Calculated properties

formula	space group	system	method	average volume per atom [Å3/atom]	lab value
Mn₃Pt	P4̄m2	biaxially strained by -1.5% in the (001) plane	PBEsol	12.4	unstrained Mn3Pt (Pm-3m): volume = 14.08 Å³/atom (diffraction)
HgMn₄Pb	P6̄m2	-	SevenNet-0 (machine-learned potential)	18.1	-
WTiSe2Te2	P-6m2	-	PBE+D3(BJ)	22.4	-
Al₂GaN₃	C222	-	r2SCAN	10.7	-